PBE+U gives Ba₄FeVO₈ in Cmmm, no. 65 a lattice constant a of 5.704 Å, a lattice constant b of 13.30 Å and a lattice constant c of 5.711 Å. GGA-PBE gives YF₃ in Pnma, no. 62 a lattice constant a of 6.193 Å, a lattice constant b of 6.921 Å, a lattice constant c of 4.821 Å, a density of 4.689 g/cm³, a mean distance to the nearest neighbour of 2.247 Å and a shortest distance from Y to its first shell of neighbours of 2.186 Å. Experiment gives it a = 6.367, b = 6.858, c = 4.393 Å (orthorhombic beta-YF3 type, 293 K, Pnma setting, X-ray diffraction, on the paper's own axes) and a density of 5.069 g/cm³ (orthorhombic YF3 type, X-ray density, X-ray diffraction). GGA-PBEsol predicts that K₃NaS₂O₈ in P-3m1, no. 164 has a lattice constant a of 5.668 Å, a lattice constant c of 7.293 Å, a density of 2.720 g/cm³, a mean distance to the nearest neighbour of 1.806 Å, a shortest distance from Na to its first shell of neighbours of 2.358 Å and a longest distance from Na to its first shell of neighbours of 2.358 Å. Measurements on it find a = 5.66, c = 7.3 Å (aphthitalite) and a density of 2.697 g/cm³ (glaserite). GGA-PBEsol gives HfZr₂TiO₈ in Amm2, no. 38 a lattice constant a of 3.530 Å, a lattice constant b of 7.049 Å, a lattice constant c of 10.32 Å, a density of 6.945 g/cm³ and a mean distance to the nearest neighbour of 2.004 Å. GGA-PBEsol gives ScIn₃Al₂N₆ in P3m1, no. 156 (uniaxial strain ∥ [0001]: +4.5%) a lattice constant a of 3.345 Å, a lattice constant c of 17.16 Å, a density of 5.266 g/cm³, a mean distance to the nearest neighbour of 2.024 Å, a shortest distance from In to its first shell of neighbours of 2.120 Å and a longest distance from In to its first shell of neighbours of 2.240 Å. GGA-PBEsol gives NbMoCo₄ in F-43m, no. 216 a lattice constant a of 6.581 Å, a density of 9.894 g/cm³, a mean distance to the nearest neighbour of 2.458 Å, a shortest distance from Nb to its first shell of neighbours of 2.729 Å and a longest distance from Nb to its first shell of neighbours of 2.850 Å. LDA predicts that Hf₂ZrTi₂N₅ in R3m, no. 160 (+1.5% isotropic strain within the (0001) plane) has a lattice constant a of 3.138 Å, a lattice constant c of 37.33 Å, a density of 9.608 g/cm³, a mean distance to the nearest neighbour of 2.184 Å, a shortest distance from Hf to its first shell of neighbours of 2.205 Å and a longest distance from Hf to its first shell of neighbours of 2.238 Å. GGA-PBEsol predicts that HfZrGe2O8 in I-4 has a lattice constant a of 4.860 Å, a lattice constant c of 10.51 Å, a density of 7.264 g/cm³, a mean distance to the nearest neighbour of 1.839 Å, a shortest distance from O to its first shell of neighbours of 1.780 Å and a longest distance from O to its first shell of neighbours of 1.781 Å. GGA-PBEsol gives CrCdSTe in P3m1, no. 156 (uniaxial strain ∥ [1-100]: +1%) a lattice constant a of 3.837 Å, a lattice constant c of 6.675 Å, a density of 6.364 g/cm³, a mean distance to the nearest neighbour of 2.634 Å, a shortest distance from Te to its first shell of neighbours of 2.728 Å and a longest distance from Te to its first shell of neighbours of 3.072 Å. GGA-PBE predicts that In₆GaAlN₈ in Pm, no. 6 has a lattice constant a of 6.025 Å, a lattice constant b of 3.477 Å, a lattice constant c of 11.34 Å, a density of 6.275 g/cm³, a mean distance to the nearest neighbour of 2.078 Å and a β of the conventional cell of 90.01 °. r²SCAN gives Pt₃PdGe₂Si₂ in Pm, no. 6 (-0.75% isotropic strain within the (010) plane) a lattice constant a of 5.632 Å, a lattice constant b of 3.659 Å, a lattice constant c of 6.066 Å, a density of 11.87 g/cm³, a mean distance to the nearest neighbour of 2.441 Å and a shortest distance from Pt to its first shell of neighbours of 2.391 Å. GGA-PBEsol predicts that ordered Sb₂Te₀.₅Se₀.₅ in P-3m1, no. 164 (uniaxial strain ∥ [0001]: +1.5%) has a lattice constant a of 4.144 Å, a lattice constant c of 23.30 Å, a density of 6.645 g/cm³, a mean distance to the nearest neighbour of 2.929 Å, a shortest distance from Se to its first shell of neighbours of 2.909 Å and a longest distance from Se to its first shell of neighbours of 3.170 Å. GGA-PBEsol predicts that Si₇C in P-43m, no. 215 (-1.6% isotropic strain within the (111) plane) has a lattice constant a of 5.121 Å, a density of 2.580 g/cm³, a mean distance to the nearest neighbour of 2.101 Å, a shortest distance from Si to its first shell of neighbours of 1.978 Å, a longest distance from Si to its first shell of neighbours of 2.322 Å and a strain normal to the (111) plane of 0.799 %. GGA-PBE gives SrBi₂SnO₆ in R32, no. 155 a lattice constant a of 6.151 Å, a lattice constant c of 15.83 Å, a density of 6.917 g/cm³ and a mean distance to the nearest neighbour of 2.148 Å. GGA-PBEsol gives ordered Ge₀.₃Si₀.₇ in Imm2, no. 44 a lattice constant a of 3.889 Å, a lattice constant b of 3.891 Å, a lattice constant c of 27.45 Å, a density of 3.313 g/cm³, a mean distance to the nearest neighbour of 2.370 Å and a shortest distance from Si to its first shell of neighbours of 2.358 Å. GGA-PBE predicts that TaVNb₂O₁₀ in P1, no. 1 (-1.5% isotropic strain within the (010) plane) has a lattice constant a of 5.427 Å, a lattice constant b of 5.580 Å, a lattice constant c of 6.546 Å, a density of 5.040 g/cm³, a mean distance to the nearest neighbour of 1.815 Å and a shortest distance from Nb to its first shell of neighbours of 1.781 Å.